DFT results

Compound, Space group, System, Theory, Remark, Result, measured
LuTiNO2, I212121, -, r²SCAN+D3(BJ), -, volume 11.1 Å³ per atom, -
FrAlTe2, P63/mmc, -, mBEEF, -, volume 34.7 Å³ per atom, -
Ba2SrMgO, #123, -, DFT (PBEsol), -, density of states within about 0.4 eV of the Fermi level 0.798 states/eV per atom; shear modulus (Hill average) 16.48 GPa; Young's modulus (Hill average) 41.89 GPa; highest zone-centre vibration of the computed cell 210.9 cm⁻¹; Poisson's ratio (Hill average) 0.271; longitudinal speed of sound in a polycrystal 3.535 km/s, -
Sr2Ca2Cd2P2BiSb, Cm, -, PET-OMAD-S (machine-learned potential), -, bulk modulus 40 GPa, -
Sc3Zr, #123, -, PET-OMat-S (machine-learned potential), -, lowest optical phonon at the zone centre (negative if imaginary) 101.0 cm⁻¹, -
Pb3SnSe4, #65, -, M05-2X, -, calculated band gap 2.40 eV, -
MgH4O2Br2, #12, -, DFT (r2SCAN), -, static permittivity 5.0, -
SiP, #160, -, r²SCAN+rVV10, -, energy relative to the R-3m structure 0.19 meV/atom, -
YNiGa, P-6m2, -, DFT (r2SCAN), -, density 6.464 g/cm³; mean distance to the nearest neighbour 2.628 Å; lattice constant a 4.197 Å; lattice constant c 3.659 Å; mean distance from the Y site to its 12 nearest neighbours 3.036 Å, -
Sc4As3S, #65, "+2% biaxial strain in the (001) plane, other dimensions held", hybrid DFT (HSE06), without LO-TO splitting, top optical phonon 279 cm⁻¹, -
ZnGeN2, I-42d, -1% biaxial strain in the (001) plane, PBE0, -, calculated band gap 3.76 eV, "ZnGeN2 (Pna21): band gap 3.4 eV (vapor-liquid-solid grown, photoluminescence)"
MgMoN2, #186, -, DFT (r2SCAN), -, volume 10.8 Å³ per atom, "MgMoN2 (P63/mmc): volume 9.68 Å³/atom (298 K, diffraction)"